First-principles data

We ran DFT (PBE) on the (110) facet of RuNiAl<sub>3</sub> (space group I4mm) (slab thickness = 8.7 Å) and found that its density of states within about 0.2 eV of the Fermi energy is 0.459 states/eV per atom.

We ran SevenNet-0 (machine-learned potential) on the point defect V<sub>In</sub><sup>×</sup> in Cu<sub>2</sub>InGaO<sub>4</sub> (space group C2/m) (32-atom cell, μ<sub>i</sub> = μ<sub>i</sub>(pure element)) and found that its formation enthalpy is 4.21 eV.

When the (010) facet of WMoSi<sub>4</sub> (space group Cmmm) (slab thickness = 7.9 Å) is calculated with AM05 (remark: doubtful: it includes the strain energy of another functional's geometry), the surface energy σ is 2.75 J/m².

We ran DFT (PBEsol) on the point defect Nb<sub>Ti</sub> (site 2 of 2) in HfZrTi<sub>2</sub>O<sub>8</sub> (space group Pm) (1 in every 4 substituted) and found that its a-axis length is 6.239 Å, its cell parameter along the b axis is 3.912 Å, its lattice parameter c is 9.294 Å, its average bond length at the dopant site (5 nearest neighbors) is 1.946 Å and its change in average atomic volume is 1.716 %.

When the (010) surface of Hf2V2CN3 (space group C2/m) (4.6 Å film) is calculated with DFT (PBEsol), the density of states within about 0.2 eV of the Fermi energy is 0.693 states/eV per atom.

We ran DFT (PBEsol) on the (110) facet of RhCo<sub>4</sub> (space group I4/m) (slab thickness = 4.0 Å) (remark: doubtful) and found that its density of states within about 0.2 eV of the Fermi energy is 1.326 states/eV per atom.

We ran DFT-LDA on a Se atom occupying a Br lattice site in RbSn2AsBr2 (space group P-6m2) (1-in-8 replacement) (remark: doubtful: it includes the strain energy of another functional's geometry) and found that its substitution energy is 1.59 eV.

When cubic aluminum monophosphide is calculated with DFT-LDA, the calculated energy gap is 1.43 eV. In experiments on AlP (F-43m), the band gap is 2.43 eV (zincblende, 300 K, indirect).

When the point defect Hf<sub>Ta</sub> in M'-yttrium orthotantalate (1 in every 4 substituted) is calculated with DFT (PBE), the calculated widest band gap in the vicinity of the Fermi level is 3.979 eV and the calculated E<sub>gap</sub> (HOMO-LUMO) is 0.000 eV. When YTaO4 (P2/c) is measured, the optical gap is 5.1 eV (at an unstated temperature, from absorption and luminescence, on a powder).

When the (100) facet of Hf<sub>6</sub>CN<sub>5</sub> (space group C2/m) (slab thickness = 6.8 Å) is calculated with AM05 (remark: doubtful: it includes the strain energy of another functional's geometry), the surface energy σ is 1.58 J/m².

We ran PET-OMAD-S (machine-learned potential) on the (100) facet of Hg<sub>5</sub>STe<sub>4</sub> (space group Imm2) (slab thickness = 4.5 Å) and found that its surface energy σ is 0.13 J/m².

We ran SevenNet-0 (machine-learned potential) on YInGeSiO<sub>7</sub> (space group P1) and found that its bulk elastic modulus is 126 GPa.